DFT results

L11 PdAg (R-3m) by HSE06 → density of states within about 0.2 eV of the Fermi energy 0.343 states/eV per atom, mean Fermi velocity ⟨vF⟩ 8.242 10⁵ m/s
PtTe5 (No. 10), shear strain of +2.25% between the [010] and [100] directions by PBEsol → density of states within about 0.2 eV of the Fermi energy 0.312 states/eV per atom, E_strained − E_unstrained 1.688 meV atom⁻¹, σ_shear 0.862 GPa
face-centered cubic elemental silver by r2SCAN+D4 → density of states within about 0.2 eV of the Fermi energy 0.255 states/eV per atom, mean Fermi velocity ⟨vF⟩ 14.79 10⁵ m/s, Drude plasma energy ħω_p averaged over directions 9.366 eV, mean ρ0 × λ over crystal directions 8.453 10⁻¹⁶ Ω m²; vs measured: plasma energy = 9.01 eV (from infrared optical properties)
VRu2 (No. 71), -1.6% equibiaxial strain in (100) by WC → density of states within about 0.2 eV of the Fermi energy 1.416 states/eV per atom, mean Fermi velocity ⟨vF⟩ 3.297 10⁵ m/s
Zr4RuRh (No. 123) by r2SCAN → density of states within about 0.2 eV of the Fermi energy 0.740 states/eV per atom, Drude plasma energy ħω_p averaged over directions 3.810 eV, in-plane Drude plasma frequency 4.274 eV, unscreened plasma frequency along c 2.650 eV, mean ρ0 × λ over crystal directions 14.02 10⁻¹⁶ Ω m², in-plane ρλ product 11.27 10⁻¹⁶ Ω m²
CaSc2Rh3 (P4/mmm), on the lattice of CaSc2Pt3 by vdW-DF → density of states within about 0.2 eV of the Fermi energy 0.444 states/eV per atom
Nb3VC2Si2 (No. 6) by r2SCAN → density of states within about 0.2 eV of the Fermi energy 0.486 states/eV per atom
TiReS3Se (P3m1) by r2SCAN+D3(BJ) → density of states within about 0.2 eV of the Fermi energy 0.517 states/eV per atom, spin polarisation in the vicinity of the Fermi level 63.20 %, maximum atom-resolved spin moment 0.455 Bohr magnetons